Calculated properties

PET-OMAD-S (machine-learned potential) run on C15 TaV2 (No. 227) finished: volume = 14.6 Å³ per atom; vs measured: volume = 15.29 Å³/atom (diffraction)
GGA-PBE run on MgTlH3 (Pm-3m), +3% biaxial strain in the (110) plane, other dimensions held finished: lowest optical phonon at the zone centre (negative if imaginary) = 22.71 cm⁻¹, mean electronic relative permittivity = 6.718
GGA-PBEsol run on Fe3AlSi (No. 221) finished: formation energy = 0.49 eV per atom
LAK run on OsBC (No. 187), on the lattice of MnBC finished: calculated band gap = 0.00 eV